Task: estimate the HSE06 result for Bi₂Cd₂MgCaBa₂As₂ in Cm, monoclinic.
Answer: volume per atom 30.6 Å3/atom

Q: What does BLYP give for ZnPdRhTa in I4̄m2, tetragonal?
A: The DOS near EF (about ±0.2 eV) is 0.474 states/eV per atom and the average vF is 2.382 10⁵ m/s.

Q: What does r²SCAN+D3(BJ) give for C₅H₁₃N₃O₃ in P1̄, triclinic ((001) plane strained biaxially by -2%) (remark: doubtful)?
A: The harmonic average of the effective mass of holes over crystal directions is 7.079 m_0.

Task: estimate the r²SCAN+rVV10 result for Fe3PtNi12 in P4/mmm.
Answer: DOS near EF (about ±0.4 eV) 0.759 states/eV per atom, spin polarisation near the Fermi level -59.04 % and max. atomic spin moment ms 3.205 Bohr magnetons

Task: estimate the rigid-ion Morse (force field) result for cubic TiBaO₃ in Pm3̄m, cubic (pressure: 16 GPa).
Answer: volume per atom 11.8 Å3/atom
In the lab, TiBaO3 (Pm-3m) at ambient pressure shows a volume of 13.14 Å³/atom (298 K, diffraction).

Q: What does PBEsol+DMFT give for Cu₂Ag₂O₃ in I4₁/amd, tetragonal?
A: The highest long-lived on-site d-electron moment in the paramagnetic (PM) phase is 0.827 Bohr magnetons and the maximum instantaneous local moment of a d shell is 0.938 Bohr magnetons.

Q: What does GAM give for ZrNa₂Cs₂Se₄ in C222, orthorhombic?
A: The harmonic average of the effective mass of holes over crystal directions is 1.535 m_0.

Q: What does vdW-DF2 give for Hg₃AuSr₄ in Pmm2, orthorhombic?
A: The enthalpy of formation is -0.78 eV per atom.

Task: estimate the rigid-ion Morse (force field) result for CaSrSiO₄ in Cmcm, orthorhombic (remark: doubtful: it relaxed to a cell whose proportions differ from the given one's by over 8%).
Answer: volume per atom 11.8 Å3/atom
In experiments on CaSrSiO4 (Pna21), the volume is 13.21 Å³/atom (diffraction).

Q: What does PET-OMat-S (machine-learned potential) give for ZrIr7 in Fm-3m?
A: The softest optical mode frequency at q = 0 (negative if unstable) is 88.58 cm⁻¹.

Task: estimate the PBEsol result for BaSb₂O₆ in P3̄1m, trigonal (constrained to the PbSb₂O₆ lattice).
Answer: average nearest-neighbor distance 2.063 angstrom and mean distance between the barium site and the 6 closest atoms 2.595 angstrom

Q: What does r²SCAN give for Zn₄Pb₃S₅Se₂ in R3m, rhombohedral?
A: The calculated minimum direct energy gap is 0.951 eV.

Q: What does PET-OMAD-S (machine-learned potential) give for InAgPdPt in Pmmm, orthorhombic (remark: without LO-TO splitting)?
A: The ω_max(Γ) is 191 cm⁻¹.

Q: What does MVS give for PtSnS₄ in P2/c, monoclinic?
A: The harmonic average of the effective mass of holes over crystal directions is 0.941 m_0.

Task: estimate the MACE-MPA-0 (machine-learned potential) result for SnCoLa₅ in P4/mmm, tetragonal.
Answer: enthalpy of formation -0.29 eV per atom

Task: estimate the r²SCAN+rVV10 result for Mn₂CrBr₆ in C2/m, monoclinic.
Answer: magnetic moment 1.56 μB per atom